At the PBE+D4 level, Cd2Zn2S3Se (space group #156) shows a mean atomic volume of 23 Å3/atom. At the PBE level, G-phase Ta6Fe16Si7 shows a mean atomic volume of 12 Å3/atom. According to PBE, MoP (space group P-6m2) has a mean atomic volume of 15 Å3/atom. When MoP (P-6m2) is measured, the volume is 14.35 Å³/atom (diffraction). According to PBE+D3(BJ), ordered Zn0.25Cd0.75S (space group #8) (+3% uniaxial strain along [001]) has a mean atomic volume of 24 Å3/atom.